crystal, symmetry, system, theory, remark, average volume per atom [A^3/atom], experimental value
Mg6TiSe8, Fm-3m, -, r2SCAN+rVV10, -, 21.2, -
L12 FePd₃, "Pm3̄m, cubic", -0.8% strain applied along the [110] axis, r2SCAN, -, 14.3, -
SrTi₃O₇, "P2₁/m, monoclinic", -, MACE-MPA-0 (machine-learned potential), -, 12.7, -
chromium(III) vanadate (CrVO₄), "C2/m, monoclinic", -, SevenNet-l3i5 (machine-learned potential), -, 12.1, CrVO4 (Cmcm): volume 11.38 Å³/atom (diffraction)
RbCuSe, "P6₃/mmc, hexagonal", -, SevenNet-l3i5 (machine-learned potential), -, 27.1, -
Rb2PtBrCl2I, Amm2, -, r2SCAN, -, 35.8, -
Ta5Mn4Ir, P4/mmm, -, MACE-MPA-0 (machine-learned potential), -, 14.7, -
Mo3Se4Te2, P-6m2, -, r2SCAN+D3(BJ), -, 22.7, -
BaPdAgBiSb, Pma2, at 3 GPa, r2SCAN, -, 25.6, -
YbRuS₃, "Pnma, orthorhombic", -, SevenNet-0 (machine-learned potential), doubtful: it relaxed to a cell whose proportions differ from the given one's by over 8%, 17.3, -
ScRuZn₅, "P4/mmm, tetragonal", biaxially strained by +2.4% in the (001) plane, r2SCAN, -, 16.8, -
PdNi₂, "P3̄m1, trigonal", -, LDA, -, 11.6, -
Ni₄GeS₄Se, "R3m, rhombohedral", -, N12, -, 13.7, -
titanium triselenide (TiSe₃), "Cmcm, orthorhombic", biaxially strained by -2.4% in the (010) plane, GFN1-xTB (tight binding), -, 18.1, -
PbSn4S5, R-3m, -1.2% uniaxial strain along [0001], PET-OMat-S (machine-learned potential), -, 25.3, -
MnNiF₆, "R3̄, rhombohedral", -, sX-LDA, -, 11.0, -
B2 RuGa, -, biaxially strained by -1.5% in the (001) plane, PBEsol, -, 13.2, unstrained RuGa (Pm-3m): volume 13.64 Å³/atom (diffraction)
caesium hexafluoroosmate(V) (CsOsF₆), "R3̄m, rhombohedral", +0.5% strain applied along the [11̄00] axis, AM05, -, 18.9, -
AlBi₂Se₄, "R3̄m, rhombohedral", -, vdW-DF3-opt1, -, 24.9, -
Y₃Sc₃C₂, "C2/m, monoclinic", "50% unlike-species pairs, C2/m ordering", r2SCAN+SOC, -, 22.8, -
Cs₂SnClBr₅, "I4mm, tetragonal", -, HSE06, -, 37.7, -
MnP-type nickel monogermanide, -, -, PBEsol, -, 13.1, volume 13.40 Å³/atom (diffraction)
AuIn, Pnma, +2.4% uniaxial strain along [100], MACE-MPA-0 (machine-learned potential), -, 22.2, -
tetragonal BaCoS₂, -, -, r2SCAN, -, 22.5, volume 23.32 Å³/atom (diffraction)
Zr₃CoBi, "P2₁/m, monoclinic", -, r2SCAN, -, 21.2, -
CoCu₃In₂, "Cm, monoclinic", -, PBEsol, -, 14.4, -
FeNi₅As, "P4/mmm, tetragonal", at a pressure of 7.5 GPa, PET-OMat-S (machine-learned potential), -, 11.6, -
Zr₂CoNi, "Amm2, orthorhombic", -1% strain applied along the [001] axis, EAM (force field), doubtful: it relaxed to a cell whose proportions differ from the given one's by over 8%, 16.0, -
UNiBi2, P4/nmm, -, r2SCAN, not the ground state; doubtful, 24.3, -
MgAg₂SiSSe₃, "Cm, monoclinic", -, r2SCAN, -, 24.2, -
chloranil (C₆Cl₄O₂), -, at a pressure of 4.5 GPa, vdW-DF-C09, -, 13.2, "C6Cl4O2 (P21/c) at ambient pressure: volume 16.71 Å³/atom (123 K, diffraction)"
α-SrSiO3, C2/c, +1.2% uniaxial strain along [010], r2SCAN, -, 15.0, "unstrained SrSiO3 (C2/c): volume 14.92 Å³/atom (293 K, diffraction)"